AgCdFeF6 (P321) by PBE+U => unit-cell parameter a 9.543 angstrom, c-axis lattice parameter 5.182 angstrom
ZrMoIr2Si2 (Pmc2_1), at 2 GPa by r2SCAN => unit-cell parameter a 3.842 angstrom, lattice constant b 7.260 angstrom, c-axis lattice parameter 6.424 angstrom, ρ_calc 11.63 g/cm^3, average nearest-neighbor distance 2.479 angstrom, distance from zirconium to the closest atom in its first coordination shell 2.724 angstrom
AgInFe2Te4 (I-42m), +0.75% biaxial strain in the (001) plane by PBEsol => unit-cell parameter a 6.186 angstrom, c-axis lattice parameter 12.08 angstrom, ρ_calc 6.069 g/cm^3, average nearest-neighbor distance 2.604 angstrom, distance from iron to the closest atom in its first coordination shell 2.544 angstrom, longest Fe bond length in the first coordination shell 2.544 angstrom
HfO2 (P42/nmc), +0.8% biaxial strain in the (001) plane by PBEsol => unit-cell parameter a 3.581 angstrom, c-axis lattice parameter 5.115 angstrom, ρ_calc 10.66 g/cm^3, average nearest-neighbor distance 2.065 angstrom, distance from hafnium to the closest atom in its first coordination shell 2.065 angstrom, longest Hf bond length in the first coordination shell 2.065 angstrom; vs measured: unstrained HfO2 (phase not stated): density 10.108 g/cm³ (X-ray diffraction)
TiTaRu2 (P4/mmm), at 4 GPa by PBEsol => unit-cell parameter a 3.056 angstrom, c-axis lattice parameter 6.221 angstrom, ρ_calc 12.31 g/cm^3, average nearest-neighbor distance 2.645 angstrom, distance from ruthenium to the closest atom in its first coordination shell 2.627 angstrom, longest Ru bond length in the first coordination shell 3.234 angstrom
K5TeCl3 (P-62m) by LDA => unit-cell parameter a 9.825 angstrom, ρ_calc 1.872 g/cm^3, average nearest-neighbor distance 2.990 angstrom
ordered KTa0.5Nb0.5O3 (P4/mmm), at 8 GPa by PBEsol => unit-cell parameter a 3.939 angstrom, c-axis lattice parameter 7.878 angstrom, ρ_calc 6.088 g/cm^3, average nearest-neighbor distance 2.130 angstrom, distance from potassium to the closest atom in its first coordination shell 2.778 angstrom, longest K bond length in the first coordination shell 2.792 angstrom
FeNiP2Br2 (Pm), at 6 GPa by r2SCAN => unit-cell parameter a 5.240 angstrom, lattice constant b 3.362 angstrom, c-axis lattice parameter 5.571 angstrom, ρ_calc 5.701 g/cm^3, average nearest-neighbor distance 2.243 angstrom
GaAlP2 (P3m1), +1.5% uniaxial strain along [0001] by LDA => unit-cell parameter a 3.811 angstrom, c-axis lattice parameter 6.390 angstrom, ρ_calc 3.278 g/cm^3, average nearest-neighbor distance 2.348 angstrom, distance from phosphorus to the closest atom in its first coordination shell 2.347 angstrom, longest P bond length in the first coordination shell 2.386 angstrom
ordered Pd2Si0.5Ge0.5 (P-6m2) by PBEsol => unit-cell parameter a 4.209 angstrom, c-axis lattice parameter 5.579 angstrom, ρ_calc 10.21 g/cm^3, average nearest-neighbor distance 2.538 angstrom, distance from silicon to the closest atom in its first coordination shell 2.430 angstrom, longest Si bond length in the first coordination shell 2.430 angstrom
orthorhombic nickel monogermanide (Pnma) by PBEsol => unit-cell parameter a 5.321 angstrom, lattice constant b 3.442 angstrom, c-axis lattice parameter 5.735 angstrom, ρ_calc 8.304 g/cm^3, average nearest-neighbor distance 2.324 angstrom; vs measured: a = 5.381, b = 3.428, c = 5.811 Å (diffraction, on the paper's own axes)
ordered InGa0.5Al0.5Se3 (R3), +3% uniaxial strain along [0001] by PBE => unit-cell parameter a 6.704 angstrom, c-axis lattice parameter 18.90 angstrom, ρ_calc 5.418 g/cm^3, average nearest-neighbor distance 2.620 angstrom, distance from indium to the closest atom in its first coordination shell 2.712 angstrom, longest In bond length in the first coordination shell 2.956 angstrom